GGA-PBEsol predicts that MgSn4Se5 (R-3m) (under biaxial strain of +1% in the (0001) plane) has a N(E) within ~0.2 eV of EF of 0.024 states/eV per atom, an elastic strain energy of 1.149 meV per atom and a mean in-plane stress σ∥ (positive = tensile) of 0.765 GPa.
r²SCAN gives Mg3Al (Fm-3m) a minimum optical phonon frequency ω_min at the Γ point (imaginary modes negative) of 174.6 1/cm.
PBEsol+D3(BJ) gives Ba3SSe2 (Immm) an atomic volume of 33.0 A^3/atom.
r²SCAN predicts that HfSi5C6 (R3) (under biaxial strain of +1.5% in the (0001) plane) has a static dielectric constant of 13.6.
HSE gives YZnAsO (P4/nmm) (in the LaZnAsO lattice) a calculated lowest direct bandgap of 1.686 eV. When unstrained YZnAsO (P4/nmm) is measured, the band gap is 1.9 eV (optical).
rev-vdW-DF2 gives Pb4SnS4Se (R-3m) an atomic volume of 27.8 A^3/atom.
SG4 predicts that LaCu2Ga3 (P6/mmm) has a calculated band gap Eg of 0.00 eV.
r²SCAN predicts that Mo2C (P-3m1) has a N(E) within ~0.4 eV of EF of 0.529 states/eV per atom.
r²SCAN gives LaCuOS (P4/nmm) an atomic volume of 16.9 A^3/atom. In experiments on it, the volume is 17.00 Å³/atom (diffraction).
r²SCAN predicts that TaZnGaGe (I-4m2) has a N(E) within ~0.2 eV of EF of 0.379 states/eV per atom, an average Fermi velocity of 4.350 10⁵ m/s, a free-carrier plasma energy averaged over all directions of 3.967 eV, a Drude ħω_p (ab-plane component) of 4.317 eV, a mean ρ0 × λ over crystal directions of 17.31 10⁻¹⁶ Ω m² and a basal-plane resistivity scaling figure of merit (ρ0λ) of 15.11 10⁻¹⁶ Ω m².
GGA-PBEsol gives AuInTe2 (P1) (under biaxial strain of -1.6% in the (001) plane) a calculated lowest direct bandgap of 0.773 eV.
HSE predicts that Ti2W (I4/mmm) (under biaxial strain of +3% in the (001) plane) has a minimum optical phonon frequency ω_min at the Γ point (imaginary modes negative) of 105.8 1/cm.
TASK predicts that Ca2AgSb (Fm-3m) (remark: doubtful: the gap is so narrow that the bands may be inverted) has a hole eff. mass (directional harmonic avg.) of 0.036 m0.
MACE-MPA-0 (machine-learned potential) gives Ba2ScNaO4 (P4/mmm) a ΔHf of -2.66 eV atom⁻¹.
HSE predicts that TiSiC2 (R3m) (under 1.5 GPa) has a calculated band gap Eg of 2.09 eV.
LDA predicts that InGeS3 (P-31m) has a ΔHf of -0.49 eV atom⁻¹.